Computed values

Compound  Symmetry  System  Theory  Remark  Result  experiment
LaBO3  Pnma  -  HSE06  -  calculated direct gap E_g^dir 6.70 eV; calculated fundamental gap including spin–orbit effects 6.67 eV; density ρ 5.31 g/cm^3; formation energy ΔE_cp relative to the most competing phases -62 meV/atom  LaBO3 (high-temperature monoclinic, P21/m): density 5.12 g/cm³ (X-ray density)
(081)-oriented orthorhombic LaO4Ta surface  -  -  r2SCAN  perhaps lowered by a distortion  surface energy per unit area 1.0 J m⁻²  -
Hf3O12Sn4Ti  Pm, monoclinic  -  r2SCANh  -  static dielectric constant ε_0 25  -
Pr3PdPt2Al3  P-62m  -  r2SCAN  -  rigidity modulus 36 GPa; modulus of elasticity 96 GPa  -
As2S3  P21/c  -  HSE06+D3  -  calculated energy gap 2.5 eV  band gap 2.5 eV (monoclinic)
CuIr2Te4  Fd-3m, cubic  -  Meep, on r2SCAN  -  365 nm extinction ratio as a wire-grid polarizer 23.4 dB; 365 nm transmittance as a wire-grid polarizer 65 %  -
Al2AsBi  I-42d, tetragonal  temperature: 300, mass of: Bi, mass: 74.9  Boltzmann equation in r2SCAN+rVV10, with Bi's mass set to 74.9  -  κ_l,avg (300 K, BTE, r2SCAN, mass of one element modified) 43.50 W/mK; r2SCAN Boltzmann-transport lattice thermal conductivity κ_l along the best-conducting direction at 300 K after mass substitution on one element 44.99 W/mK; r2SCAN BTE phonon thermal conductivity κ_ph in the direction of poorest heat conduction at 300 K, with one element assigned a different mass 40.52 W/mK; ratio of maximum to minimum directional lattice thermal conductivity at 300 K from the Boltzmann transport equation with r2SCAN and an altered atomic mass for one element 1.11; isotopically pure average lattice thermal conductivity at 300 K (r2SCAN, BTE, one element's mass changed) 43.50 W/mK; mean relative phonon linewidth at 300 K (BTE, r2SCAN, one element's mass changed) 0.30 %  -
monoclinic AlNbO4  C2/m  -  G0W0@r2SCAN  -  G0W0 Fermi surface complexity factor for electrons 3.8; minimum eigenvalue of the G0W0 electron effective mass tensor 0.72 m_0; assured n-type complexity factor calculated with G0W0 2.7; assured G0W0 electron DOS effective mass 2.70 m_0  -
Al2InP3  Cc, monoclinic  -  r2SCAN+rVV10  -  κ_L along the highest-κ direction at 300 K (r2SCAN, BTE) 26.85 W/mK  -
(110)-oriented CaGaN surface  P4/nmm, tetragonal  -  r2SCAN  -  surface energy per unit area 0.6 J m⁻²  -
N3Sc2Ti  I4/mmm, tetragonal  -  PBEsol  -  logarithmic average phonon frequency ω_log 37.9 meV; intrinsic London penetration depth 45 nm; intrinsic coherence length ξ_0 1118 nm; superconducting gap variation over the Fermi surface 315 %; λ_ep⟨(ħω)²⟩ 833 meV²  -
YZrN2  R-3m  (10-14) surface  r2SCAN  -  surface energy per unit area 1.4 J m⁻²  -
MgZn3O4  Cm  -  r2SCAN  -  κ_lat along the a axis at 300 K from the phonon Boltzmann equation in r2SCAN 26.60 W/mK; lattice contribution to the thermal conductivity along b at 300 K (Boltzmann transport, r2SCAN meta-GGA) 31.82 W/mK; r2SCAN BTE lattice thermal conductivity along c at 300 K 26.27 W/mK; r2SCAN BTE mean free path Λ_50 at 50% thermal conductivity accumulation at 300 K 117.2 nm; average lattice thermal conductivity κ_L at 300 K without isotope scattering (Boltzmann transport equation, r2SCAN) 30.45 W/mK; four-phonon scattering fraction for heat-carrying modes at 300 K from the Boltzmann transport equation with r2SCAN 8.5 %  -
Cr3Si-type GeV3  -  -  Meep, on r2SCAN  -  dense-line contrast of the mask 94.9 %; mask-induced best-focus difference between two pitches 6.7 nm  -
BaCaSn  Pnma, orthorhombic  -  HSE06  -  calculated direct gap E_g^dir 0.69 eV  -
Ga4GeSb2Se  I-42m, tetragonal  -  Boltzmann equation in r2SCAN+rVV10  -  off-diagonal fraction κ_OD/κ_L at 300 K (BTE, r2SCAN) 1.15 %; ratio of largest to smallest principal lattice thermal conductivity at 300 K from the phonon Boltzmann equation at the r²SCAN level 1.09; κ_lat along the lowest-conductivity axis (T = 300 K, BTE, r²SCAN) 9.35 W/mK; r2SCAN Boltzmann-equation mean phonon linewidth relative to frequency at 300 K 0.86 %; average κ_L at 300 K (BTE, r2SCAN) 9.93 W/mK  -
PbSn3  P-4m2, tetragonal  -  r2SCAN+rVV10  -  width of the spectral range with hyperbolic behavior 0.00 eV; CIELAB chroma 6; L* colour parameter 71; red–green coordinate a* 2; CIELAB b* -6; lowest of the three principal plasma energies 1.57 eV  -
Ag2SSe2Sn  Cmc21, orthorhombic  -  r2SCAN+rVV10  -  enthalpy of formation -0.3 eV/atom  -
O4S3Y4  Amm2, orthorhombic  -  HSE06 with spin-orbit coupling  -  offset of the lowest direct bandgap above the fundamental bandgap (HSE06 hybrid functional with spin–orbit interaction) 0.00 eV; E_g(HSE06) − E_g(HSE06+SOC) 0.00 eV  -
KP3Zn4  R-3m, rhombohedral  -  r2SCAN, harmonic  -  r2SCAN frequency of the lowest optical mode at Γ (negative values denote imaginary frequencies) 50 1/cm; ω_max(Γ) (r2SCAN, no LO-TO splitting) 327 1/cm; lowest wavenumber of the cell-doubling phonons calculated with r2SCAN (negative if imaginary) 15 1/cm; r²SCAN minimum phonon frequency (negative if imaginary, otherwise set to 0) 0 1/cm; maximum phonon energy ħω_max (r²SCAN) 365 1/cm; phonon DOS centroid (r2SCAN) 175 1/cm  -
CdHg2Se3  Imm2, orthorhombic  -  HSE06  -  magnetic moment per atom 0.0 μB/atom  -
Ba2HfO4  I4/mmm, tetragonal  -  HSE06  -  cell volume per atom 17 Å3/atom  -
CaCu2O3  Cmmm, orthorhombic  -  r2SCAN+U  -  magnetic moment per atom 0.0 μB/atom  -
ZrVSi  P4/nmm  -  r2SCAN, from the Fermi surface  -  mean intraband plasma frequency 3.35 eV  -
NdMoO4  P21/c  temperature: 300  Boltzmann equation in r2SCAN  -  average κ_L (r2SCAN, 300 K) 2.55 W/mK; κ_lat along the lowest-conductivity axis (T = 300 K, BTE, r²SCAN) 2.42 W/mK; ratio of largest to smallest principal lattice thermal conductivity at 300 K from the phonon Boltzmann equation at the r²SCAN level 1.12; r2SCAN Boltzmann-equation mean phonon linewidth relative to frequency at 300 K 2.66 %; off-diagonal fraction κ_OD/κ_L at 300 K (BTE, r2SCAN) 16.39 %  -
CdCsLuTe3  Cmcm, orthorhombic  -  r2SCAN  -  cell volume per atom 38 Å3/atom  volume 36.40 Å³/atom (293 K, diffraction)
AlPd6V  Fm-3m, cubic  -  r2SCAN  -  magnetic moment per atom 0.0 μB/atom  -
O32Pb8Te5U3  P-1, triclinic  -  r2SCAN  -  κ_lat along the a axis at 300 K from the phonon Boltzmann equation in r2SCAN 1.49 W/mK; lattice contribution to the thermal conductivity along b at 300 K (Boltzmann transport, r2SCAN meta-GGA) 1.69 W/mK; r2SCAN BTE lattice thermal conductivity along c at 300 K 1.50 W/mK; r2SCAN BTE mean free path Λ_50 at 50% thermal conductivity accumulation at 300 K 11.6 nm; average lattice thermal conductivity κ_L at 300 K without isotope scattering (Boltzmann transport equation, r2SCAN) 1.56 W/mK; four-phonon scattering fraction for heat-carrying modes at 300 K from the Boltzmann transport equation with r2SCAN 8.8 %  -
Bi3InTe6  Cm, monoclinic  -  HSE06  -  calculated direct gap E_g^dir 1.12 eV  -
Dy3GaS6  Cmc21, orthorhombic  -  HSE06  4f levels left out  calculated direct gap E_g^dir 3.07 eV  band gap 2.8 eV (powder, optical absorption edge)
MgSc2O4  Fd-3m  -  r2SCAN  without LO-TO splitting  ω_max(Γ) 629 1/cm  -
Sc2Ni2Zn  Immm  (013) surface, no spin  r2SCAN  -  workfunction 3.5 eV  -